MgCu₂SnSSe₃ in Cm, #8 / SOGGA11-X / calculated band gap: 3.1 eV
Sc2S3 in C2/m, -2.25% uniaxial strain along [010], other dimensions held / DD-r2SCANH / calculated band gap: 2.2 eV; vs expt.: unstrained Sc2S3 (Fddd): band gap = 2.8 eV
ZnN₂ in C2/m, #12, on the lattice of HgN2 / DFT-HSE06 / calculated band gap: 0.9 eV
Ga₃Al₃P₂Sb₄ in P3m1, #156, +1.5% uniaxial strain along [11-20], other dimensions held / DFT-HSE06 / calculated band gap: 0.2 eV
BaCa₂La in P4/mmm, #123 / DFT-HSE06 / calculated band gap: 0.0 eV
hcp gold in P6₃/mmc, #194, +1% uniaxial strain along [11-20], other dimensions held / DFT-HSE06 / calculated band gap: 0.0 eV; vs expt.: unstrained Au (Fm-3m): band gap = 0 eV (a metal, no gap)
Ga₂AlN₃ in P3m1, #156, +3% uniaxial strain along [0001] / DFT-HSE06 / calculated band gap: 3.3 eV; vs expt.: Ga2AlN3 (alloy, P63mc): band gap = 4.09 eV (film, photoluminescence peak)
Zr₂Pt₂GePb in R3m, #160 / B3PW91 / calculated band gap: 1.7 eV
K₂CdSnS₄ in I4̄, #82 / DFT (LDA) / calculated band gap: 1.7 eV; vs expt.: K2CdSnS4 (monoclinic): band gap = 2.2 eV
BaZrO₃ (barium zirconate) in R3̄c, #167 / DD-r2SCANH / calculated band gap: 5.8 eV; vs expt.: BaZrO3 (perovskite, Pm-3m): band gap = 5.0 eV (powder, optical spectroscopy)
MgZrN₂ in R3̄m, #166 / BLYP / calculated band gap: 1.2 eV
Au₂PSe₄ in I4̄2m, #121, on the lattice of Cu2PSe4 / DFT-HSE06 / calculated band gap: 0.0 eV